compound  symmetry  case  theory  remark  result  lab value
ordered LiCl₀.₅Br₀.₅  #156  (0001) in-plane biaxial strain of -1%  PBEsol  -  static relative permittivity 4.7  -
Si₄C₃Ge  #160  -  r²SCAN  -  density of states within about 0.2 eV of the Fermi energy 0.199 states/eV per atom  -
Ir₃LaSi₂  #191  (0001) in-plane biaxial strain of -3%  rVV10  doubtful  density of states within about 0.2 eV of the Fermi energy 0.367 states/eV per atom  -
WSiC₂  #160  -  PBE  -  calculated band gap 0.00 eV  -
ZnAuNiPd  #216  -  PBE  -  density of states within about 0.4 eV of the Fermi energy 0.655 states/eV per atom  -
ordered Cd₀.₅Zn₀.₅S  #160  -  PBE0@PBE  -  calculated band gap 3.09 eV  -
FeNiCl4  C2/m  -0.8% uniaxial strain along [010]  rev-vdW-DF2  -  net spin moment 1.00 μB per atom  -
ordered Ti₀.₅Zr₀.₅O₂  #115  -  PBEsol  -  volume 10.4 Å3/atom  -
CdLiAsO₄  #82  -  PET-OMat-S (machine-learned potential)  -  single-crystal elastic constant C44 23.40 GPa  -
RuZrSi₂  #26  -  r²SCAN  doubtful: it includes the strain energy of another functional's geometry  enthalpy of formation -0.55 eV per atom  -
orthorhombic ZnGeN₂  -  (001) in-plane biaxial strain of +3%  PET-OMAD-S (machine-learned potential)  -  volume 11.8 Å3/atom  unstrained ZnGeN2 (Pna21): volume 11.40 Å³/atom (diffraction)
SnGaAu₄  #146  -  PBEsol  -  volume 18.5 Å3/atom  -
ordered Al₀.₅Ga₀.₅As  #26  -  PBEsol  -  volume 23.0 Å3/atom  -
AlGaInSb₃  #44  under biaxial strain of +2% in the (100) plane, other dimensions fixed  PBE  -  E(ε) − E(0) 7.600 meV atom⁻¹; mean biaxial stress (tension positive) 1.877 GPa  -
GaAu₂Gd₂P  #187  pressure: 8 GPa  r²SCAN  -  D(E_F) 0.508 states/eV per atom; DOS spin polarization near E_F 38.20 %; highest spin magnetic moment among all atomic sites 7.100 μ_B  -
InGa3Al3As7  Cm  -  PET-OMAD-S (machine-learned potential)  -  volume 23.5 Å3/atom  -